PBE run on cupric oxide, two-dimensional (2D) nanosheet (remark: without LO-TO splitting) finished: highest-frequency Γ mode without LO–TO splitting = 574 cm⁻¹
LDA run on In4TeSeS2 (P3m1) (remark: doubtful: it includes the strain energy of another functional's geometry) finished: heat of formation = -0.48 eV per atom
r²SCAN+rVV10 run on 1T-rhodium ditelluride (P-3m1), +1.2% equibiaxial strain in (0001) finished: V/N = 24.4 Å3/atom; vs experiment: unstrained RhTe2 (Pa-3): volume = 22.27 Å³/atom (diffraction)
GFN1-xTB (tight binding) run on Ge₄C (I-4m2) finished: B_0 = 91 GPa
revPBE run on CuAu-type NaBi, under an applied pressure of 1.5 GPa finished: N(E) within ~0.2 eV of E_F = 0.370 states/eV per atom, average Fermi velocity = 10.37 10⁵ m/s
r²SCAN run on lithium niobite (LiNbO₂), +1% equibiaxial strain in (0001) finished: theoretical bandgap = 1.77 eV
r²SCAN run on iron phosphate (Cmcm), ferromagnetic configuration finished: magnetization M = 0.83 μB per atom
PET-OMat-S (machine-learned potential) run on Lu-Sc-Nb compound Lu₂ScNb (Pmm2) finished: heat of formation = 0.18 eV per atom
GW (G0W0 from PBE) run on RbCdF3 (Pm-3m), on the lattice of RbZnF3 finished: theoretical bandgap = 6.54 eV
PBEsol run on wurtzite cadmium telluride (P6₃mc) finished: a-axis length = 4.585 Å, c lattice constant = 7.520 Å, ρ = 5.821 g cm⁻³, average distance from each atom to its closest neighbor = 2.811 Å, minimum distance from Cd to any other atom = 2.811 Å; vs experiment: a = 4.57, c = 7.47 Å (hexagonal), density = 5.9 g/cm³ (wurtzite, 300 K)
PBEsol run on ordered Ge₀.₅Si₂.₅N₄ (Pm) finished: shortest Ge–neighbor distance in the first coordination shell = 1.801 Å, maximum first-shell Ge–neighbour separation r_max = 1.835 Å
PBE0@PBE run on beryllium cadmium zinc selenide (BeCd₂ZnSe₄) (Pm), +0.75% equibiaxial strain in (100) finished: theoretical bandgap = 2.53 eV